Calculated properties

As2Mg4S (P4/mmm)
functional: MACE-MPA-0 (machine-learned potential)
volume: 22.2 Å³/atom

Pt2SSe3 (P3m1)
functional: PBE+D3(BJ)
volume: 19.1 Å³/atom

CuAu-ordered Ga2PAs (P-4m2)
functional: DFT-PBEsol
volume: 21.4 Å³/atom

FeNi3 (C2/m), biaxially strained by -0.5% in the (001) plane
functional: EAM (force field)
volume: 11.0 Å³/atom
experiment: unstrained FeNi3 (Pm-3m): volume = 11.14 Å³/atom (diffraction)

AlNaPt3 (P6/mmm)
functional: LAK
volume: 17.9 Å³/atom

NbMo2Si6 (C2/m)
functional: PET-MAD-S 1.6 (machine-learned potential)
volume: 13.7 Å³/atom

Ag4SeTe (Pc), at 0.5 gigapascals
functional: DFT-r2SCAN
volume: 21.6 Å³/atom

Ba2Cl4CuI2 (I4/mmm)
functional: MACE-MPA-0 (machine-learned potential)
volume: 35.7 Å³/atom